## CsCl2 (space group I4/mmm, no. 139), uniaxial [100] strain of -1.5%, laterally clamped
PBEsol results
E_strained − E_unstrained: 0.475 meV atom⁻¹
uniaxial stress σ (positive in tension): -0.273 GPa

## MgB2SiO6 (space group R-3, no. 148)
HSE06 results
calculated density: 3.448 g cm⁻³
mean nearest-neighbour (NN) spacing: 1.489 angstrom
lattice constant a: 4.480 angstrom
lattice parameter c: 14.13 angstrom
average Mg-site bond length (6 nearest neighbors): 2.127 angstrom

## NiNbTe (space group P3m1)
BEEF-vdW results
density of states within about 0.2 eV of the Fermi energy: 0.954 states/eV per atom
⟨vF⟩: 2.519 10⁵ m/s
GH: 28.50 GPa
Hill-averaged Young's modulus: 78.22 GPa
elastic stiffness c11: 180.7 GPa
elastic stiffness c12: 95.03 GPa

## In6AlP6Sb (space group R3m, no. 160)
HSE06 results
V/N: 26.1 Å³/atom

## LaIrGe (space group P4/nmm, no. 129)
PET-OMat-S (machine-learned potential) results
V/N: 22.4 Å³/atom

## CdO (space group Pm-3n)
r²SCAN results
V/N: 20.3 Å³/atom
experiment: CdO (Fm-3m): volume 12.94 Å³/atom (diffraction)

## YGaCO (space group R-3m, no. 166), uniaxial [1-100] strain of -4.5%, laterally clamped
HSE06 results
computed minimum direct band gap: 2.340 eV

## Y5Zn (space group P4/mmm, no. 123)
vdW-DF3-opt1 results
ΔHf: -0.11 eV per atom

## In2PSb (space group Pmc21, no. 26)
PET-OMat-S (machine-learned potential) results
remark: without LO-TO splitting
highest-frequency Γ mode without LO–TO splitting: 289 cm^-1

## Pb2CdSnSe4 (space group R3m, no. 160), +0.8% uniaxial strain parallel to [0001]
DD-PBE0 results
computed minimum direct band gap: 0.518 eV

## CsKYInCl6 (space group R3, no. 146)
PET-MAD-S 1.6 (machine-learned potential) results
lowest zone-centre optic mode frequency (negative when imaginary): 33.49 cm^-1

## zinc-blende SrO (space group F-43m)
r²SCAN+D3(BJ) results
remark: without LO-TO splitting
highest-frequency Γ mode without LO–TO splitting: 331 cm^-1
experiment: SrO (Fm-3m): highest zone-centre phonon 227 cm⁻¹ (infrared dielectric response)

## Y2AuCu (space group Amm2, no. 38)
LDA results
V/N: 21.4 Å³/atom

## AgCoB (space group P4/nmm, no. 129)
PET-OMat-S (machine-learned potential) results
ΔHf: 0.05 eV per atom

## 2H-tungsten diselenide (space group P63/mmc, no. 194), biaxially strained by +2.25% in the (0001) plane
rev-vdW-DF2 results
remark: without LO-TO splitting
highest-frequency Γ mode without LO–TO splitting: 294 cm^-1
experiment: unstrained WSe2 (P63/mmc): highest zone-centre phonon 310 cm⁻¹ (resonant Raman scattering)

## YRu2AlSi (space group I4mm, no. 107)
PBEsol results
remark: doubtful
phonon-limited basal-plane resistivity at 300 K: 30.06 μΩ cm
phonon-limited resistivity along the c axis at 300 K: 105.5 μΩ cm
electron-phonon coupling constant λ: 0.160
conduction-electron mean free path at 300 K: 10.54 nm

## YbPt2Si2 (space group I4/mmm)
HSE06 results
V/N: 17.3 Å³/atom

## InGaAlP3 (space group Cm)
PBEsol results
orientationally averaged effective hole mass (harmonic average): 0.253 m_0
GH: 42.49 GPa
Hill-averaged Young's modulus: 108.1 GPa
VRH Poisson's ratio: 0.272
calculated Vickers hardness (empirical relation): 6.416 GPa

## Zn3Al (space group R-3m, no. 166)
mBEEF results
remark: doubtful
density of states within about 0.2 eV of the Fermi energy: 0.263 states/eV per atom
⟨vF⟩: 11.81 10⁵ m/s

## SrIrGe3 (space group I4mm, no. 107), with the lattice vectors of SrNiGe3
PBEsol results
phonon-limited basal-plane resistivity at 300 K: 24.85 μΩ cm
phonon-limited resistivity along the c axis at 300 K: 16.95 μΩ cm
electron-phonon coupling constant λ: 0.350
conduction-electron mean free path at 300 K: 9.771 nm

## calcium indate (CaIn2O4) (space group Cmcm, no. 63), with the lattice vectors of CaSc2O4
HSE06 results
computed minimum direct band gap: 3.829 eV
experiment: unstrained CaIn2O4 (orthorhombic, Pnma): band gap 3.88 eV (powder, diffuse reflectance)

## cubic potassium tantalum oxide, +2.4% uniaxial strain parallel to [001]
r²SCAN results
E_strained − E_unstrained: 9.161 meV atom⁻¹
uniaxial stress σ (positive in tension): 9.289 GPa

## FeCd2Ag (space group P4/mmm, no. 123), biaxially strained by +1% in the (001) plane
HSE06 results
computed energy gap: 0.00 eV

## Ba2AuSb (space group Fm-3m), +1.5% biaxial strain in the (001) plane
M08-HX results
computed energy gap: 2.73 eV